Calculated properties

According to PET-OMAD-S (machine-learned potential), Ni2GaAl in P4/mmm has a mean atomic volume of 11.8 A^3/atom. At the GFN1-xTB (tight binding) level, zinc-blende indium mononitride shows a mean atomic volume of 17.4 A^3/atom. In the lab, InN (P63mc) shows a volume of 15.39 Å³/atom (diffraction). At the rMS-RPBEl level, TiCu in Pmma shows a mean atomic volume of 14.4 A^3/atom. In the lab, TiCu (P4/mmm) shows a volume of 14.08 Å³/atom (diffraction). At the DFT-r2SCAN level, Sc6Al2O in No. 225 shows a mean atomic volume of 19.1 A^3/atom. At the PET-MAD-S 1.6 (machine-learned potential) level, RaBaSrSe3 in C2/m shows a mean atomic volume of 35.7 A^3/atom. At the DFT-r2SCAN level, HfVCN in No. 31 shows a mean atomic volume of 10.9 A^3/atom. At the DFT-r2SCAN level, potassium hexachloroplumbate(IV) in No. 164 shows a mean atomic volume of 29.2 A^3/atom. According to PET-OMat-S (machine-learned potential), Mg2Cu3S4Te in No. 160 has a mean atomic volume of 21.3 A^3/atom.